Relaxed structures from a DFT study of Mn on Ge's site in GeO2 (P42/mnm)

They can include metastable forms and reference structures, such as a clean host or a free molecule. Learned potentials proposed many of the starting structures, and made any amorphous part.

A periodic cell (Ge31MnO64, charge +1), relaxed in r2SCAN with forces of up to 0.11 eV/Å left:
96
Lattice="0 8.8233 -5.7402 8.8233 0 -5.7402 -8.8233 0 -5.7402" pbc="T T T"
O 0.851 7.978 -15.813
O -1.335 7.481 -14.357
Ge -4.404 8.822 -14.35
Ge 0.009 8.822 -14.335
O 0.863 3.541 -12.911
O -0.848 5.27 -12.917
Ge -2.197 6.616 -12.912
Ge 2.213 6.618 -12.914
O -3.545 7.963 -12.918
O 0.867 7.961 -12.912
O 5.288 7.965 -12.911
O -1.338 3.062 -11.48
Ge -4.404 4.411 -11.48
Ge 0.008 4.415 -11.48
O -3.056 5.756 -11.48
O 1.358 5.755 -11.48
O -5.753 7.478 -11.48
O -1.34 7.476 -11.48
O 3.075 7.475 -11.48
Ge -4.398 8.821 -11.481
Ge 0.008 8.822 -11.48
O -0.835 0.843 -10.072
Ge -2.21 2.218 -10.05
Ge -6.597 6.604 -10.05
Ge 2.217 2.208 -10.033
O 0.863 3.541 -10.049
O -3.548 3.553 -10.044
O 5.277 3.552 -10.048
O -5.259 5.268 -10.044
O -0.848 5.27 -10.043
O 3.564 5.269 -10.048
Ge -2.198 6.616 -10.049
Ge 2.213 6.618 -10.047
Ge 6.621 6.611 -10.031
O -3.545 7.964 -10.043
O 0.867 7.961 -10.048
O 5.288 7.965 -10.049
O -3.045 1.339 -8.614
O 1.351 1.34 -8.617
O -5.752 3.064 -8.613
O -1.334 3.055 -8.614
O 3.071 3.064 -8.607
Ge -8.815 4.411 -8.61
Ge -4.404 4.41 -8.609
Ge 0.008 4.411 -8.611
Ge 4.419 4.41 -8.611
O -7.472 5.766 -8.614
O -3.055 5.756 -8.614
O 1.351 5.766 -8.606
O 5.768 5.756 -8.606
O -5.76 7.482 -8.614
O -1.335 7.481 -8.604
O 3.063 7.481 -8.606
Ge -4.404 8.822 -8.61
Ge 0.008 8.822 -8.625
O -5.271 0.856 -7.171
O -0.851 0.86 -7.172
O 3.563 0.858 -7.177
Ge -6.606 2.208 -7.187
Ge -2.196 2.204 -7.174
Ge 2.214 2.205 -7.172
Ge 6.613 2.218 -7.17
O -3.547 3.552 -7.172
O 0.865 3.551 -7.178
O 5.275 3.553 -7.176
O -5.26 5.269 -7.172
O -0.846 5.281 -7.171
O 3.564 5.268 -7.177
Ge -2.203 6.611 -7.189
Ge 2.227 6.604 -7.17
O 0.852 7.978 -7.148
Ge 4.415 0 -5.74
O -7.501 1.311 -5.74
O -3.057 1.346 -5.74
O 1.357 1.345 -5.74
O 5.77 1.343 -5.74
O -5.767 3.048 -5.74
O -1.341 3.067 -5.74
O 3.072 3.064 -5.74
Ge -4.404 4.41 -5.74
Ge 0.009 4.405 -5.74
O -3.039 5.773 -5.74
O 1.354 5.759 -5.74
O -1.305 7.51 -5.74
Mn 0.005 8.82 -5.741
O -5.271 0.856 -4.31
O -0.85 0.86 -4.308
O 3.563 0.857 -4.303
Ge -2.196 2.204 -4.306
Ge 2.215 2.205 -4.308
O 0.865 3.551 -4.302
O -0.847 5.281 -4.31
O -3.046 1.339 -2.866
O 1.351 1.34 -2.863
O -1.334 3.055 -2.866
O -0.835 0.843 -1.408

A periodic cell (Ge31MnO64, charge +1, atomic moments summing to 3.8 μB), relaxed in r2SCAN:
96
Lattice="0 8.8233 -5.7402 8.8233 0 -5.7402 -8.8233 0 -5.7402" pbc="T T T"
O 0.859 7.965 -15.787
O -1.345 7.479 -14.353
O 0.858 3.554 -12.916
O -0.859 5.272 -12.918
Ge -2.206 6.618 -12.917
Ge 2.204 6.62 -12.917
O -3.552 7.965 -12.918
O 0.858 7.965 -12.916
O 5.27 7.966 -12.916
O -1.351 3.071 -11.482
Ge -0.002 4.414 -11.481
O -3.065 5.759 -11.482
O 1.346 5.759 -11.482
O -5.755 7.474 -11.482
O -1.348 7.477 -11.482
O 3.064 7.478 -11.482
O -0.86 0.86 -10.047
Ge -2.208 2.208 -10.049
Ge 2.203 2.204 -10.045
O -3.554 3.554 -10.045
O 0.858 3.553 -10.047
O 5.27 3.554 -10.048
O -5.27 5.271 -10.046
O -0.859 5.273 -10.046
O 3.553 5.271 -10.048
Ge -6.617 6.617 -10.049
Ge -2.207 6.618 -10.047
Ge 2.204 6.62 -10.047
Ge 6.619 6.621 -10.044
O -3.552 7.965 -10.046
O 0.859 7.965 -10.047
O 5.27 7.966 -10.047
Ge -0.001 0.001 -8.613
O -3.064 1.347 -8.613
O 1.345 1.346 -8.612
O -5.76 3.065 -8.612
O -1.347 3.065 -8.613
O 3.063 3.065 -8.612
Ge -4.412 4.413 -8.611
Ge -0.001 4.413 -8.612
Ge 4.411 4.412 -8.612
O -7.478 5.761 -8.613
O -3.065 5.76 -8.611
O 1.346 5.761 -8.611
O 5.758 5.76 -8.612
O -5.761 7.478 -8.613
O -1.346 7.479 -8.611
O 3.062 7.478 -8.611
O -5.271 0.86 -7.176
O -0.86 0.86 -7.176
O 3.551 0.86 -7.178
Ge -6.62 2.205 -7.179
Ge -2.205 2.206 -7.177
Ge 2.206 2.207 -7.176
Ge 6.616 2.208 -7.174
O -3.554 3.554 -7.175
O 0.858 3.553 -7.178
O 5.269 3.554 -7.178
O -5.271 5.271 -7.175
O -0.858 5.272 -7.176
O 3.553 5.271 -7.178
Ge -2.204 6.621 -7.179
Ge 2.207 6.617 -7.174
O 0.858 7.965 -7.176
Ge -4.411 0 -5.742
Ge -0.001 0.001 -5.741
Ge 4.41 0.002 -5.741
O -7.479 1.345 -5.742
O -3.065 1.348 -5.742
O 1.346 1.348 -5.742
O 5.753 1.351 -5.741
O -5.764 3.062 -5.742
O -1.347 3.066 -5.742
O 3.065 3.066 -5.742
Ge -4.412 4.413 -5.741
Ge 0 4.411 -5.741
Ge 4.411 4.413 -5.741
O -3.061 5.764 -5.742
O 1.35 5.755 -5.742
O -1.345 7.48 -5.742
O -5.271 0.86 -4.307
O -0.86 0.861 -4.307
O 3.551 0.86 -4.305
Ge -2.205 2.206 -4.307
Ge 2.205 2.207 -4.308
O 0.858 3.553 -4.306
O -0.859 5.271 -4.308
Ge -4.412 0.001 -2.872
Ge 0 0.001 -2.871
Ge 4.411 0.001 -2.872
O -3.063 1.347 -2.87
O 1.345 1.346 -2.871
O -1.347 3.064 -2.87
Ge -0.001 4.413 -2.872
O -0.859 0.86 -1.436
Mn 0 0.001 -0.001

A periodic cell (Ge31MnO64, charge -1, atomic moments summing to 1.9 μB), relaxed in r2SCAN with forces of up to 0.12 eV/Å left:
96
Lattice="0 8.8233 -5.7402 8.8233 0 -5.7402 -8.8233 0 -5.7402" pbc="T T T"
O 0.868 7.956 -15.751
O -1.355 7.47 -14.344
O 0.855 3.555 -12.917
O -0.861 5.271 -12.916
Ge -2.209 6.616 -12.919
Ge 2.203 6.62 -12.916
O -3.555 7.964 -12.916
O 0.858 7.965 -12.91
O 5.269 7.969 -12.918
O -1.354 3.073 -11.482
Ge -0.005 4.406 -11.482
O -3.066 5.759 -11.482
O 1.346 5.756 -11.482
O -5.753 7.471 -11.482
O -1.351 7.474 -11.482
O 3.067 7.478 -11.482
Ge -4.419 8.82 -11.482
Ge 2.197 2.198 -10.052
Ge 6.626 6.627 -10.053
O 0.858 7.965 -10.053
O -0.868 0.87 -10.011
Ge -2.185 2.185 -10.044
O -3.551 3.551 -10.046
O 0.854 3.555 -10.046
O 5.269 3.554 -10.049
O -5.274 5.275 -10.046
O -0.86 5.271 -10.048
O 3.553 5.271 -10.049
Ge -6.64 6.64 -10.044
Ge -2.209 6.616 -10.045
Ge 2.204 6.62 -10.049
O -3.555 7.964 -10.048
O 5.268 7.969 -10.046
Ge -0.001 0.001 -8.627
O -3.076 1.354 -8.603
O 1.354 1.355 -8.604
O -5.758 3.067 -8.608
O -1.354 3.078 -8.603
O 3.065 3.067 -8.616
O 7.469 3.077 -8.621
Ge -4.412 4.413 -8.615
Ge 0 4.413 -8.611
Ge 4.411 4.413 -8.609
O -7.471 5.748 -8.603
O 1.353 5.748 -8.621
O -3.066 5.759 -8.607
O 5.757 5.758 -8.616
O -5.748 7.472 -8.603
O -1.355 7.47 -8.619
O 3.075 7.471 -8.621
O -5.27 0.857 -7.178
O -0.86 0.861 -7.17
O 3.554 0.862 -7.176
Ge -6.627 2.198 -7.171
Ge -2.205 2.205 -7.175
Ge 2.208 2.21 -7.179
Ge 6.639 2.185 -7.179
O -3.554 3.554 -7.175
O 0.859 3.554 -7.175
O 5.273 3.551 -7.177
O -5.271 5.271 -7.175
O -0.855 5.271 -7.178
O 3.55 5.275 -7.177
Ge -2.198 6.627 -7.17
Ge 2.183 6.64 -7.179
O 0.867 7.956 -7.212
Ge -0.001 0.001 -5.742
Ge 4.418 0.006 -5.742
O -3.069 1.347 -5.742
O -7.465 1.359 -5.742
O 1.35 1.351 -5.742
O 5.751 1.354 -5.741
O -5.757 3.068 -5.741
O -1.347 3.07 -5.742
O 3.065 3.067 -5.742
Ge -4.412 4.413 -5.742
Ge 0.004 4.419 -5.742
Ge 4.411 4.412 -5.742
O -3.068 5.756 -5.741
O 1.353 5.753 -5.741
O -1.359 7.466 -5.741
O -5.27 0.857 -4.306
O -0.859 0.861 -4.313
O 3.553 0.861 -4.308
Ge -2.205 2.205 -4.309
Ge 2.208 2.21 -4.304
O 0.859 3.554 -4.308
O -0.856 5.27 -4.306
Ge -4.412 0.001 -2.871
Ge 0 0.001 -2.855
Ge 4.411 0.001 -2.871
O -3.076 1.354 -2.881
O 1.354 1.355 -2.879
Ge -0.001 4.412 -2.871
O -0.869 0.87 -1.472
Mn 0 0.001 -0.001

A periodic cell (Ge31MnO64, charge -1, atomic moments summing to 3.9 μB), relaxed in r2SCAN with forces of up to 0.16 eV/Å left:
96
Lattice="0 8.8233 -5.7402 8.8233 0 -5.7402 -8.8233 0 -5.7402" pbc="T T T"
O 0.871 7.953 -15.754
O -1.355 7.47 -14.353
O 0.863 3.571 -12.922
O -0.861 5.273 -12.915
Ge -2.204 6.62 -12.92
Ge 2.205 6.619 -12.921
O -3.551 7.964 -12.914
O 0.857 7.967 -12.916
O 5.253 7.96 -12.921
O -1.35 3.071 -11.481
Ge 0 4.409 -11.482
O -3.063 5.761 -11.482
O 1.347 5.762 -11.483
O -5.754 7.475 -11.482
O -1.348 7.477 -11.482
O 3.062 7.477 -11.483
Ge 2.218 2.22 -10.056
Ge 6.604 6.606 -10.056
O -0.877 0.877 -10.007
Ge -2.194 2.195 -10.043
O -3.552 3.552 -10.049
O 0.863 3.57 -10.042
O 5.274 3.55 -10.035
O -5.273 5.274 -10.05
O -0.861 5.274 -10.049
O 3.55 5.274 -10.036
Ge -6.632 6.632 -10.046
Ge -2.205 6.62 -10.044
Ge 2.206 6.618 -10.045
O -3.552 7.964 -10.049
O 0.858 7.966 -10.05
O 5.253 7.961 -10.042
Ge -0.003 0.003 -8.626
O 5.752 1.35 -8.613
O -3.075 1.352 -8.608
O 1.354 1.355 -8.612
O -5.756 3.069 -8.614
O -1.352 3.075 -8.608
O 3.067 3.069 -8.61
O 7.474 3.072 -8.613
Ge -4.413 4.413 -8.617
Ge -0.001 4.413 -8.612
Ge 4.411 4.412 -8.607
O -7.475 5.754 -8.61
O -3.069 5.756 -8.613
O 1.351 5.75 -8.616
O 5.755 5.756 -8.61
O -5.753 7.475 -8.61
O -1.355 7.47 -8.611
O 3.073 7.473 -8.616
Ge 0.001 8.822 -8.598
O -5.255 0.865 -7.181
O -0.859 0.86 -7.173
O 3.551 0.862 -7.175
Ge -6.605 2.22 -7.167
Ge -2.207 2.207 -7.179
Ge 2.204 2.205 -7.18
Ge 6.63 2.194 -7.177
O -3.551 3.551 -7.187
O 0.86 3.552 -7.175
O 5.272 3.551 -7.174
O -5.275 5.275 -7.188
O -0.864 5.255 -7.181
O 3.551 5.274 -7.174
Ge -2.219 6.605 -7.167
Ge 2.193 6.63 -7.18
O 0.875 7.948 -7.216
Ge -4.416 0.002 -5.742
Ge 0 0.001 -5.742
Ge 4.415 0.001 -5.742
O -3.063 1.348 -5.741
O 1.347 1.348 -5.742
O -7.4 1.425 -5.742
O 5.753 1.351 -5.741
O -5.722 3.103 -5.741
O -1.348 3.063 -5.741
O 3.062 3.064 -5.742
Ge -4.412 4.413 -5.741
Ge -0.001 4.416 -5.742
Ge 4.411 4.413 -5.741
O -3.103 5.722 -5.741
O 1.349 5.754 -5.742
O -1.425 7.4 -5.742
O -5.254 0.865 -4.302
O -0.858 0.859 -4.308
O 3.55 0.862 -4.309
Ge -2.206 2.206 -4.303
Ge 2.204 2.205 -4.304
O 0.86 3.552 -4.309
O -0.865 5.255 -4.302
Ge -4.412 0.001 -2.871
Ge 4.411 0.001 -2.872
O 1.354 1.356 -2.871
Ge -0.001 4.413 -2.872
O -0.872 0.872 -1.469
Mn -0.001 0.001 -0.001

A periodic cell (Ge31MnO64, atomic moments summing to 2.9 μB), relaxed in r2SCAN with forces of up to 0.10 eV/Å left:
96
Lattice="0 8.8233 -5.7402 8.8233 0 -5.7402 -8.8233 0 -5.7402" pbc="T T T"
O 0.867 7.963 -15.786
O -1.337 7.477 -14.35
Ge -4.404 8.822 -14.35
Ge 0.008 8.822 -14.352
O 0.866 3.552 -12.915
O -0.85 5.27 -12.916
Ge -2.197 6.616 -12.916
Ge 2.213 6.617 -12.915
O -3.544 7.963 -12.916
O 0.867 7.963 -12.914
O 5.278 7.964 -12.915
O -1.344 3.068 -11.48
Ge -4.404 4.411 -11.48
Ge 0.007 4.41 -11.48
O -3.056 5.757 -11.48
O 1.356 5.756 -11.48
O -5.746 7.471 -11.48
O -1.34 7.475 -11.48
O 3.073 7.476 -11.48
Ge -4.404 8.821 -11.48
Ge 0.008 8.822 -11.48
O -0.851 0.858 -10.044
Ge -2.198 2.206 -10.047
Ge 2.211 2.201 -10.044
O -3.546 3.553 -10.044
O 0.865 3.551 -10.045
O 5.278 3.552 -10.047
O -5.261 5.269 -10.044
O -0.85 5.27 -10.045
O 3.562 5.269 -10.047
Ge -6.609 6.616 -10.047
Ge -2.197 6.616 -10.045
Ge 2.213 6.617 -10.046
Ge 6.629 6.62 -10.043
O -3.544 7.963 -10.044
O 0.867 7.963 -10.046
O 5.278 7.964 -10.045
O -3.055 1.345 -8.611
O 1.354 1.344 -8.61
O -5.751 3.063 -8.61
O -1.339 3.062 -8.61
O 3.072 3.063 -8.611
Ge -8.815 4.41 -8.61
Ge -4.404 4.41 -8.609
Ge 0.008 4.41 -8.61
Ge 4.42 4.41 -8.611
O -7.468 5.759 -8.61
O -3.055 5.758 -8.61
O 1.356 5.759 -8.61
O 5.768 5.758 -8.61
O -5.752 7.476 -8.611
O -1.337 7.477 -8.61
O 3.071 7.476 -8.61
Ge -4.404 8.822 -8.61
Ge 0.009 8.822 -8.609
O -5.262 0.857 -7.175
O -0.85 0.858 -7.174
O 3.561 0.858 -7.176
Ge -6.612 2.201 -7.177
Ge -2.196 2.203 -7.175
Ge 2.215 2.205 -7.176
Ge 6.625 2.205 -7.173
O -3.545 3.551 -7.173
O 0.866 3.55 -7.176
O 5.277 3.553 -7.176
O -5.261 5.269 -7.173
O -0.848 5.27 -7.175
O 3.562 5.269 -7.177
Ge -2.194 6.62 -7.177
Ge 2.214 6.616 -7.173
O 0.866 7.964 -7.175
Mn -8.816 0.001 -5.74
Ge 4.42 0 -5.74
O -7.469 1.345 -5.74
O -3.056 1.345 -5.74
O 1.356 1.346 -5.74
O 5.763 1.35 -5.74
O -5.755 3.059 -5.74
O -1.339 3.064 -5.74
O 3.073 3.064 -5.74
Ge -4.404 4.41 -5.74
Ge 0.01 4.41 -5.74
O -3.051 5.761 -5.74
O 1.36 5.753 -5.74
O -1.338 7.477 -5.74
O -5.261 0.857 -4.306
O -0.851 0.858 -4.306
O 3.561 0.857 -4.305
Ge -2.196 2.204 -4.306
Ge 2.215 2.205 -4.305
O 0.866 3.55 -4.304
O -0.849 5.269 -4.306
O -3.055 1.345 -2.87
O 1.354 1.344 -2.87
O -1.339 3.062 -2.87
O -0.851 0.859 -1.437

A periodic cell (Ge77MnO156, charge -1, atomic moments summing to 3.9 μB), relaxed in r2SCAN:
234
Lattice="0 13.235 2.8701 -13.235 0 2.8701 8.8233 4.4117 11.4803" pbc="T T T"
Mn 0 0 0
O -5.276 0.86 1.435
Ge -2.192 2.192 1.44
O -0.859 5.276 1.435
O -0.874 0.874 1.475
O -11.808 1.427 2.87
O -7.472 1.352 2.872
O -3.082 1.358 2.881
O 1.358 1.358 2.867
O -10.12 3.115 2.87
O -5.756 3.065 2.872
O -1.358 3.082 2.881
Ge -8.806 4.428 2.87
Ge -4.409 4.409 2.87
Ge -0.003 4.416 2.871
O -7.469 5.766 2.87
O -3.065 5.756 2.872
O 1.35 5.762 2.872
O -5.766 7.47 2.87
O -1.352 7.473 2.872
Ge -4.429 8.807 2.87
Ge -0.001 8.826 2.87
O -3.115 10.12 2.87
O -1.427 11.808 2.871
O -9.659 0.867 4.311
Ge -11.009 2.227 4.294
Ge -6.617 2.21 4.308
Ge -2.206 2.205 4.306
Ge 2.204 2.205 4.297
O -12.37 3.576 4.312
O -7.945 3.57 4.313
O -3.555 3.555 4.311
O 0.859 3.558 4.307
O -9.666 5.29 4.311
O -5.271 5.272 4.307
O -0.858 5.276 4.309
Ge -11.027 6.619 4.306
Ge -6.62 6.62 4.311
Ge -2.209 6.618 4.308
Ge 2.205 6.62 4.305
O -3.57 7.946 4.313
O -7.967 7.967 4.307
O 0.858 7.96 4.306
O -9.685 9.685 4.303
O -5.291 9.666 4.312
O -0.867 9.659 4.311
Ge -6.62 11.027 4.306
Ge -2.228 11.009 4.295
O -3.576 12.37 4.313
O 0.869 12.366 4.338
O -10.161 3.075 5.743
O -5.755 3.064 5.746
O -1.348 3.066 5.743
O 3.064 3.064 5.736
Ge -8.82 4.417 5.742
Ge -4.413 4.413 5.743
Ge 0 4.413 5.74
O -7.474 5.762 5.746
O -3.064 5.755 5.746
O 1.348 5.759 5.741
O -10.171 7.48 5.743
O -5.763 7.474 5.746
O -1.35 7.472 5.746
O 3.063 7.476 5.742
Ge -8.831 8.831 5.741
Ge -4.417 8.82 5.743
Ge 0 8.821 5.741
O -11.887 10.167 5.739
O -7.48 10.171 5.743
O -3.075 10.161 5.743
O 1.355 10.157 5.747
O -10.167 11.888 5.739
O -5.762 11.885 5.743
O -1.358 11.877 5.737
Ge -8.826 13.236 5.74
Ge -4.416 13.238 5.742
Ge -0.001 13.237 5.727
Ge -6.616 2.207 7.181
Ge -2.206 2.206 7.175
O -7.962 3.557 7.178
O -3.553 3.553 7.177
O 0.858 3.553 7.174
O 5.265 3.551 7.174
O -9.68 5.275 7.178
O -5.271 5.272 7.178
O -0.858 5.27 7.176
O 3.548 5.268 7.173
Ge -6.62 6.62 7.181
Ge -2.207 6.617 7.18
Ge 2.205 6.617 7.175
O -7.968 7.968 7.176
O -3.557 7.961 7.178
O 0.856 7.96 7.177
O -9.686 9.686 7.178
O -5.275 9.68 7.178
O -0.861 9.678 7.176
O 3.554 9.681 7.179
Ge -11.044 11.045 7.176
Ge -6.62 11.031 7.176
Ge -2.206 11.031 7.168
Ge 2.204 11.031 7.173
O -7.96 12.378 7.176
O -3.558 12.376 7.177
O 0.857 12.377 7.178
O -5.276 14.093 7.18
O -0.859 14.094 7.179
O -5.759 3.064 8.613
O -1.345 3.064 8.608
O 3.06 3.062 8.605
Ge -8.824 4.411 8.611
Ge -4.411 4.412 8.614
Ge 0.001 4.411 8.61
Ge 4.409 4.412 8.61
O -7.478 5.76 8.612
O -3.063 5.759 8.613
O 1.347 5.759 8.609
O 5.745 5.766 8.603
O -5.76 7.478 8.612
O -1.347 7.475 8.614
O 3.064 7.475 8.609
Ge -8.828 8.828 8.61
Ge -4.411 8.824 8.611
Ge -0.001 8.822 8.61
Ge 4.416 8.819 8.611
O -7.476 10.172 8.612
O -3.065 10.172 8.606
O 1.348 10.169 8.609
O -10.157 11.88 8.617
O -5.759 11.888 8.611
O -1.348 11.888 8.608
O 3.066 11.887 8.609
Ge -8.821 13.235 8.611
Ge -4.413 13.236 8.611
Ge -0.001 13.235 8.606
Ge 4.412 13.236 8.609
O -7.471 14.585 8.616
O -3.066 14.583 8.613
O 1.347 14.583 8.607
O -3.553 3.553 10.041
O 0.864 3.553 10.041
O -5.269 5.269 10.043
O -0.853 5.271 10.043
O 3.548 5.269 10.044
Ge -6.616 6.616 10.048
Ge 2.209 6.616 10.045
Ge 6.633 6.602 10.044
O -7.966 7.966 10.041
O -3.551 7.969 10.044
O 0.863 7.967 10.042
O 5.274 7.96 10.043
O -5.268 9.687 10.043
O -0.855 9.685 10.042
O 3.557 9.679 10.044
Ge -6.617 11.03 10.045
Ge -2.205 11.03 10.04
Ge 2.209 11.027 10.04
O -7.96 12.379 10.047
O -3.554 12.377 10.044
O 0.86 12.375 10.042
O 5.268 12.372 10.042
O -9.677 14.096 10.046
O -5.27 14.094 10.047
O -0.859 14.093 10.043
O 3.55 14.09 10.042
Ge 2.204 15.439 10.04
Ge -2.206 6.616 10.053
Ge -4.41 4.41 11.494
Ge 0.004 4.409 11.479
Ge 4.414 4.41 11.481
O -3.053 5.77 11.483
O 1.35 5.761 11.478
O 5.755 5.759 11.481
O -5.767 7.49 11.474
O -1.336 7.486 11.477
O 3.069 7.476 11.478
O 7.476 7.48 11.481
Ge -4.412 8.826 11.48
Ge 0.006 8.827 11.478
Ge 4.42 8.816 11.479
O -7.475 10.171 11.479
O -3.062 10.175 11.475
O 1.351 10.172 11.475
O 5.76 10.167 11.478
O -5.759 11.888 11.48
O -1.348 11.891 11.475
O 3.063 11.884 11.475
Ge -4.412 13.234 11.481
Ge 0.001 13.234 11.477
Ge 4.409 13.23 11.478
O -7.475 14.583 11.485
O -3.064 14.58 11.478
O 1.343 14.583 11.474
O 5.749 14.572 11.478
O -5.281 5.281 12.883
O -0.835 5.277 12.908
Ge -2.184 6.638 12.926
Ge 2.208 6.62 12.915
O -3.545 7.988 12.909
O 0.879 7.981 12.909
O 5.273 7.962 12.918
O -5.269 9.687 12.915
O -0.842 9.701 12.907
O 3.556 9.68 12.914
Ge -6.616 11.027 12.915
Ge -2.203 11.029 12.912
Ge 2.208 11.027 12.91
Ge 6.615 11.028 12.915
O -3.554 12.371 12.911
O 0.86 12.375 12.914
O 5.254 12.356 12.909
O -5.271 14.089 12.914
O -0.857 14.092 12.91
O 3.534 14.077 12.908
O 7.958 14.071 12.908
Ge -6.616 15.441 12.923
Ge -2.206 15.441 12.914
Ge 2.205 15.437 12.912
Ge 6.598 15.42 12.927
O 5.247 16.78 12.909
O -3.06 10.174 14.349
O -5.761 11.885 14.348
O -1.347 11.89 14.348
Ge -4.409 13.231 14.349
O -3.054 14.565 14.34
O 1.344 14.581 14.348
O -1.33 16.289 14.34
O 3.061 16.295 14.349
Ge -4.411 8.82 14.351
Ge -0.003 13.238 14.35
O -5.77 16.289 14.354
O -3.538 16.772 15.746
O -3.552 12.371 15.786
Ge -2.22 15.455 15.78
O 0.864 16.787 15.786
